Calculated properties

r2SCAN meta-GGA predicts that MoWCr2Ni2 (space group Pmma) (2 + 2 superlattice) has a V/N of 12.4 Å^3/atom.
r2SCAN+D3(BJ) predicts that Nb1 Pt1 Se3 Te1 (space group P3m1) has a V/N of 23.3 Å^3/atom.
DFT (PBEsol) predicts that Ga2VPO8 (space group P-4) (2 + 2 superlattice) has a median of the optical transition energies of 7.891 eV.
PBEsol+SOC gives A15 Nb3Ge (space group Pm-3n) a DOS within ~0.4 eV of EF of 1.134 states/eV per atom.
PET-MAD-S 1.6 (machine-learned potential) gives SrAu2Sn2 (space group P4/nmm) a formation energy of -0.57 eV/atom.
LAK gives Au2 Mg1 Y1 Zn2 (space group P-3m1) a DOS within ~0.4 eV of EF of 0.424 states/eV per atom.
DFT (PBEsol) predicts that Al2 Cd1 Y3 (space group P4/mmm) has a DOS within ~0.4 eV of EF of 0.568 states/eV per atom and a highest zone-center phonon frequency of the computed cell of 235.3 cm⁻¹.
Experimentally, B1 Pd2 (Pnnm) has a volume of 12.47 Å³/atom (diffraction). r2SCAN meta-GGA gives B1 Pd2 (space group Pnnm) a V/N of 12.7 Å^3/atom.
v2-sregTM gives Ag1 Ca1 Mg1 Sr1 (space group Pm) (1 + 1 superlattice) a DOS within ~0.4 eV of EF of 0.776 states/eV per atom.
HSE06 hybrid DFT predicts that Al2 As1 Sb1 (space group P-3m1) (2 + 2 superlattice) has a formation energy of -0.14 eV/atom.
HSE06 hybrid DFT predicts that Ba2 Bi1 O6 Sb1 (space group C2/m) (1 + 1 superlattice) has an average distance from Bi to its 6 nearest neighbors of 2.317 Å and an average distance from Sb to its 6 nearest neighbors of 1.999 Å.
HSE12 predicts that a sheet of Mg1 O6 Si2 Sn1 (two layers, parallel, Sn over Si) has a calculated band gap Eg of 3.77 eV.
MACE-MPA-0 (machine-learned potential) gives Ag1 Ti2 Zr2 (space group Cmmm) (1 + 1 superlattice) a K0 of 99 GPa.
PET-OMAD-S (machine-learned potential) predicts that S1 Sc2 Te1 (space group R3m) has a V/N of 20.4 Å^3/atom.
DFT (PBEsol) predicts that Cu1 Mg2 Sr1 (space group Cmcm) has a DOS within ~0.4 eV of EF of 0.545 states/eV per atom.
DFT (PBEsol) predicts that Au2 Bi1 In2 (space group P3m1) has a formation energy of -0.02 eV/atom.
DFT (PBEsol) predicts that In2 Ru4 Ta1 W1 (space group R-3m) (1 + 1 superlattice) has a DOS within ~0.4 eV of EF of 0.798 states/eV per atom.
HSE06 hybrid DFT gives Cr2 P1 (space group Fm-3m) a DOS within ~0.4 eV of EF of 0.342 states/eV per atom, a spin polarization near EF of -39.13 % and a maximum local spin moment of 2.999 μB.
DFT-LDA gives Cu2 Mo1 Ta1 Ti2 (space group P4mm) (1 + 1 superlattice) (remark: doubtful: it includes the strain energy of another functional's geometry) a formation energy of -0.14 eV/atom.
DFT (PBEsol) predicts that Ir1 Mg2 Ru1 Zn2 (space group Amm2) (1 + 1 superlattice) has an average distance from Ru to its 12 nearest neighbors of 2.753 Å.
HSE06 hybrid DFT gives B2 NiMn (space group Pm-3m) a net spin moment of 2.50 μ_B/atom.
PBEsol+D3(BJ) predicts that a sheet of Al1 Ga1 S1 Se1 (two layers, parallel, Se over S) has a bilayer binding energy of 0.298 J/m².
r2SCAN meta-GGA predicts that Co1 Ir2 Ni1 (space group I-4m2) has a V/N of 12.3 Å^3/atom.
r2SCAN meta-GGA predicts that tetragonal scheelite BiVO4 (remark: doubtful: two programs disagree under PBEsol) has a k (589 nm) of 0.000.
PET-OMat-S+D3(BJ) (machine-learned potential) predicts that Cu4 Ge1 S6 Sn1 (space group P1) (1 + 1 superlattice) has a K0 of 78 GPa.
HSE06+BSE gives Rb2CuAuC4 (space group P4/mmm) (2 + 2 superlattice) (remark: doubtful: differences from other cells or methods may come from unequal k-meshes, smearings or other settings) a median of the optical transition energies of 3.758 eV.
Measurements on Fe1 Pr1 Si2 (Cmcm) find a volume of 17.55 Å³/atom (diffraction). PET-OMat-S (machine-learned potential) predicts that Fe1 Pr1 Si2 (space group Cmcm) has a V/N of 17.6 Å^3/atom.
r2SCAN meta-GGA predicts that Ag1 Au1 (space group Pmma) (1 + 1 superlattice) has a mass per unit volume of 14.53 g/cc, a mean distance to the closest neighbouring atom of 2.851 Å, a lattice parameter along the a axis of 4.814 Å, a b-axis length of 2.851 Å, a length of lattice vector c of 5.077 Å and an average distance from Ag to its 12 nearest neighbors of 2.909 Å.
HSE06 hybrid DFT gives As1 Hg1 P1 (space group I2_12_12_1) a DOS within ~0.4 eV of EF of 0.068 states/eV per atom.
r2SCAN+D4 gives Cd3 Mg1 S2 Se2 (space group R3m) (2 + 2 superlattice) (remark: doubtful: it includes the strain energy of another functional's geometry) a formation energy of -0.97 eV/atom.
DFT (PBEsol) predicts that Bi2 Lu1 O8 Y1 (space group C2) (1 + 1 superlattice) has an orientationally averaged effective hole mass (harmonic average) of 2.627 m_e, a Voigt–Reuss–Hill shear modulus of 58.35 GPa, a Young's modulus E in the Hill approximation of 153.6 GPa, a highest zone-center phonon frequency of the computed cell of 613.0 cm⁻¹, a Hill-averaged Poisson ratio of 0.317 and a longitudinal sound velocity vl (polycrystalline) of 4.989 km/s.
Measurements on YOs2 (C14, P63/mmc) find a band gap of 0 eV (a metal, no gap). HSE06 hybrid DFT gives YOs2 (space group Fd-3m) a calculated band gap Eg of 0.00 eV.